Calculated properties

| compound | space group | system | theory | remark | result | measured |
|---|---|---|---|---|---|---|
| Ge2 Hf3 | P4/mbm | substitutional Nb impurity at the Hf site (4-fold site), substituted fraction x = 1/18 | PBE | - | average DOS within approximately ±0.4 eV of the Fermi level 0.607 states/eV per atom | - |
| NaBaP | P-62m | (10-10) surface, 13.6 Å film | r²SCAN+D3(BJ)-ATM | - | conduction band minimum below the vacuum level 1.49 eV | - |
| B20 nickel monosilicide(001) surface | P2_13 | 9.0 Å thick film | LDA | - | surface energy γ 1.31 J/m2 | - |
| ordered MoS1.5Te0.5 | P1 | - | HSE06@PBE | - | theoretical largest energy gap near the Fermi level 1.110 eV; theoretical occupied-unoccupied gap 1.110 eV | - |
| sphalerite (zinc sulfide) | - | (110) facet, 5.7 Å thick film | HSE06@PBE | - | ionization energy 6.82 eV | ionisation energy 7.5 eV ((110) face, photoemission) |
| Al1 Hg1 In1 Se4 | C2 | - | PBEsol | - | lattice constant a 8.346 Å; lattice constant b 10.91 Å; cell parameter along the c axis 5.902 Å; crystallographic density D_x 5.753 g/cc; ⟨d_NN⟩ 2.474 Å; average distance between In and its 4 nearest neighbours 2.603 Å | - |
| Ag1 Ti1(110) surface | P4/nmm | 4.0 Å thick film | LDA | - | ⟨d_NN⟩ 2.694 Å; slab thickness between the outermost nuclei 1.954 Å; shortest interatomic distance 2.638 Å | - |
| C1 Hf1 N1 Zr1 | P3m1 | neutral C vacancy defect, 36-atom cell, μ_i = μ_i(pure element) | PBEsol | - | defect formation energy 0.68 eV | - |
| C2 Ti1 W1(11-20) surface | R-3m | 9.1 Å thick film | PBEsol | - | average DOS within approximately ±0.2 eV of the Fermi level 0.368 states/eV per atom | - |
| tellurobismuthite (bismuth telluride) | - | ultrathin sheet, 1 ML | r²SCAN+D3(BJ) | - | ionization energy 5.62 eV | Bi2Te3 (R-3m): ionisation energy 5.3 eV (photoemission threshold) |
| Ge5 Si5 Sn2 | P1 | neutral Sn-on-Si antisite (site 1 of 5), 36-atom supercell | PBE0 | - | theoretical largest energy gap near the Fermi level 1.306 eV; theoretical occupied-unoccupied gap 1.306 eV | - |
| α-CTa2(11-20) surface | - | 6.2 Å thick film | r2SCAN | - | vacuum work function 3.56 eV | - |
| Co4 Fe1 | I4/mmm | neutral Fe vacancy defect, Co-rich limit, 25-atom supercell | PBE | - | defect formation energy 1.85 eV | - |
| As1 Cd1 P1 Ti1 | R3m | - | PBEsol | - | formation energy per atom -0.16 eV per atom | - |
| Co1 Hf1 Ni1 Si2(100) surface | I-4m2 | 5.5 Å thick film | AM05 | doubtful: it includes the strain energy of another functional's geometry | surface energy γ 2.79 J/m2 | - |
| Hf3ZrCN | Amm2 | (010) surface, 7.5 Å film | PBE | doubtful: it includes the strain energy of another functional's geometry | surface energy γ 2.23 J/m2 | - |
| Hf1 O4 V1(100) surface | P2_1 | 4.8 Å thick film | r2SCAN | doubtful: it includes the strain energy of another functional's geometry | surface energy γ 1.27 J/m2 | - |
| ordered Sn0.5Ge0.5Se | P2_1/m | ultrathin sheet, 1 ML | rev-vdW-DF2 | - | conduction band minimum below the vacuum level 4.13 eV | - |
| YScN2 | P4/mmm | - | LDA | doubtful: it includes the strain energy of another functional's geometry | formation energy per atom -2.08 eV per atom | - |
| Al2 B2 Ba1 O7 | R32 | - | PBE | doubtful | hole conductivity effective mass (directional harmonic mean) 5.268 m₀ | - |
| titanium dioxide (TiO2) | Pnma | (001) facet, 4.5 Å thick film | PBEsol | - | ionization energy 6.42 eV | TiO2 (P42/mnm): ionisation energy 7.36 eV (single crystal, (001) face, photoelectron spectroscopy) |
| Ge4Si | C2/m | neutral Si-on-Ge antisite (site 4 of 4), 30-atom cell | HSE06@PBE | - | theoretical largest energy gap near the Fermi level 0.783 eV; theoretical occupied-unoccupied gap 0.783 eV | undoped Ge0.8Si0.2 (alloy, Fd-3m): band gap 0.86 eV (single crystal) |
| ordered In0.4Ga0.4Al0.2P(11-20) surface | R3m | 7.9 Å thick film | revPBE+D3(BJ) | doubtful: it includes the strain energy of another functional's geometry | surface energy γ 1.01 J/m2 | - |
| monoclinic InGaO3 | C2/m | (100) surface, 6.3 Å film | PBEsol | - | conduction band minimum below the vacuum level 4.85 eV | - |
| ordered Ta0.5Nb0.5C | R-3m | - | PBEsol | - | average DOS within approximately ±0.4 eV of the Fermi level 0.345 states/eV per atom | - |
| Al1 B5 N6 | P-62m | - | rVV10 | - | theoretical energy band gap 3.75 eV | - |
| alpha-CaAlF5 | C2/c | Ge substituting for Al, 1 in 4 | PBE+D3(BJ) | - | energy of substitution 6.43 eV | - |
| ordered InTe0.25Se0.25S0.5 | Pm | ultrathin sheet, 1 ML | LDA | doubtful | conduction band minimum below the vacuum level 4.37 eV | - |
| Ni3Ga4 | C2/m | (001) surface, 9.1 Å film | PET-OMat-S (machine-learned potential) | - | surface energy γ 1.08 J/m2 | - |
| R8 Ge | R-3 | C substituting for Ge (site 1 of 2), 1 in 32 | PBEsol | - | average DOS within approximately ±0.4 eV of the Fermi level 0.174 states/eV per atom | - |
| LiAlO2 | Pna21 | - | PBE+D2 | - | theoretical largest energy gap near the Fermi level 5.081 eV; theoretical occupied-unoccupied gap 5.081 eV | - |
| K3RbTa4O12 | C2 | - | LDA | doubtful: it includes the strain energy of another functional's geometry | formation energy per atom -3.04 eV per atom | - |